First-principles data

PBEsol run on BaAg2As2 (I4/mmm) finished: theoretical bandgap = 0.0 eV
r2SCAN's bands fitted to HSE06's (with spin-orbit coupling) run on chalcopyrite AgGaSe2 finished: Eg of the adopted band structure in HSE06 with spin-orbit interaction = 1.41 eV
r2SCAN run on Ni3ZnC (Pm-3m) finished: volume per atom = 10 Å³/atom
PBEsol run on Cr2AlC MAX phase finished: K0 = 203 GPa [experiment: bulk modulus = 138 GPa (polycrystal, ultrasonic speeds of sound)]
r2SCAN+rVV10 run on monoclinic NdBi3S6 (P21/m) finished: a-axis lattice thermal conductivity at 300 K (r2SCAN, phonon BTE) = 1.14 W m-1 K-1, κ_lat,b (300 K, BTE, r2SCAN) = 2.74 W m-1 K-1, lattice thermal conductivity along [001] at 300 K obtained by solving the BTE with r2SCAN force constants = 0.91 W m-1 K-1, phonon MFP at 50% of cumulative κL at 300 K from the Boltzmann transport equation with r2SCAN = 17.4 nm, κL (avg., isotopically pure, 300 K, r2SCAN-BTE) = 1.62 W m-1 K-1, 4-phonon to total scattering rate ratio for heat-carrying modes (phonon BTE, r2SCAN, 300 K) = 7.5 %
AMSET without the carriers' screening of phonons (r2SCAN's bands fitted to HSE06's, with spin-orbit coupling) run on tetragonal AgZn2GaS4 (I-4), temperature: 600, bands: hse06, carriers: holes, doping: 19 finished: p-type Seebeck coefficient S (10¹⁹ cm⁻³, 600 K, AMSET) = 462 μV K⁻¹, AMSET-calculated p-type power factor maximized over carrier concentration at 600 K = 11.5 μW/(cm K²), (S²σ)_max for hole doping along the highest-PF axis (AMSET, T = 600 K) = 12.3 μW/(cm K²), p-type power factor anisotropy at 600 K (AMSET, best-axis peak over worst-axis value at the same doping) = 1.2, dimensionless figure of merit at 600 K, optimized over hole concentration, for an assumed phonon thermal conductivity = 0.47
r2SCAN run on tetragonal Hf2NbSi2 (P4/mbm), (210)-oriented surface finished: work function Φ = 4.1 eV
r2SCAN run on cubic Co24Pt5 (I-43m) finished: volume per atom = 12 Å³/atom
r2SCAN run on hexagonal Ba3MgSb2O9 (P63/mmc) finished: volume per atom = 14 Å³/atom [experiment: volume = 14.21 Å³/atom (diffraction)]
r2SCAN run on orthorhombic Zr3Se4 (Cmmm) finished: crystal density = 6.24 g/cm^3, energy relative to competing phases = 89 meV atom⁻¹, E_coh per atom = 5.37 eV per atom, electronic DOS g(EF) = 0.56 per eV per atom
PBEsol run on Pd4Cu3Al2 (I4/mmm), (109) surface finished: surface energy σ = 1.7 J m-2
Boltzmann equation in r2SCAN run on hexagonal CsTlO2 (P63/mmc) finished: off-diagonal fraction κOD/κL at 300 K (BTE, r2SCAN) = 8.77 %, κL,max/κL,min at 300 K (r2SCAN, BTE) = 1.59, smallest eigenvalue of the κL tensor at 300 K (r2SCAN-BTE) = 2.20 W m-1 K-1, average frequency-normalised phonon linewidth at 300 K (Boltzmann transport, r2SCAN) = 5.61 %, directionally averaged lattice contribution to the thermal conductivity at 300 K (DFT, r2SCAN) = 3.06 W m-1 K-1